According to r2SCAN, a (011)-oriented surface of orthorhombic ScTi2N3 (scandium titanium nitride) (#71) (top layer half a layer of Sc, then N) has a surface energy of 2.54 J/m².
At the r2SCAN+rVV10 level, a (001)-oriented surface of orthorhombic Ba3AlAs3 (barium aluminum arsenide) (#64) (top layer Ba, then 2 Ba, from the bulk band edges) shows an ionization potential of 3.00 eV.
According to r2SCAN, Mg_Hf-H_i in monoclinic HZO (#7) (ordered mixed crystal) (remark: the host may rearrange around Mg_Hf–H_i(+2); a lower state of Mg_Hf–H_i(+2) may be missing; the host may rearrange around Mg_Hf–H_i(+1)) has a transition level above valence band (+2/+1) of -0.12 eV.
At the r2SCAN with HSE06 band edges level, As on P's site in AlGeP (P3m1) (site 1c at 2/3 1/3 0.41, in the growth that favours it most) shows a formation energy with Fermi level at valence band top (charge 0) of 0.15 eV.
At the r2SCAN level, cubic La21Fe8C12Bi7 (110) (#225) (top layer 2 Bi, then 2 La and 4 La) shows a tensile surface stress averaged over directions of 0.7 N/m.
According to r2SCAN with HSE06 band edges, In on Mo's site in In2MoO6 (P42/mnm) (in the growth that favours it most) has a formation energy with Fermi level in mid gap of 4.93 eV.
According to r2SCAN, a random alloy of Zn0.75Mg0.25TiO3 (R-3) has a volume of 10.3 Å³ per atom.
At the HSE06 level, C on O's site next to Ca on Zr's site in monoclinic ZrO2 (P21/c) shows a binding energy (positive if they attract) (Fermi level at mid-gap) of 2.80 eV and a binding energy (positive if they attract) (Fermi level at the conduction band's bottom) of -1.39 eV.
Experimentally, Sb2Se3 (orthorhombic, Pbnm setting, Pnma) has an ionisation energy of 5.13 eV ((100) face, XPS valence band edge and secondary electron cut-off). At the HSE06 level, monoclinic antimony selenide (021) (#14) (top layer 2 Se, then Sb, from the bulk band edges) shows an ionization potential of 6.07 eV.
At the r2SCAN+rVV10 with HSE06 band edges level, the Vac_Si defect in o-silicon phosphide (Wyck. 4a, frac. coords. 0 0.2 0.44) (remark: further charges may be stable) shows an emission width at 300 K (hole capture at charge -1) of 0.27 eV.
At the r2SCAN with HSE06 band edges level, the F_Se defect in cubic CdZn3Se4 (cadmium zinc selenide) (#215) shows an emission width at 300 K (hole capture at charge -1) of 0.41 eV.
According to r2SCAN+rVV10, monoclinic AgTlGeBr4 (#11) has a nearest neighbours (Ge–Br) of 2.50 Å, a nearest neighbours (Ag–Br) of 2.56 Å and a nearest neighbours (Tl–Br) of 3.23 Å.